HfSi3C4 (No. 156) was studied in MACE-MPA-0 (machine-learned potential), where its V/N equals 12.0 Å³/atom. Within LDA, c-BN (under 4.5 GPa) is found to have a V/N of 5.7 Å³/atom. In the lab, BN (F-43m) at ambient pressure shows a volume of 5.91 Å³/atom (diffraction). Bi2InGaO6 (No. 187) was studied in PBE, where its V/N equals 14.9 Å³/atom. Within r2SCAN, In2GeSiO7 (No. 8) (under biaxial strain of +3% in the (001) plane) is found to have a V/N of 12.8 Å³/atom.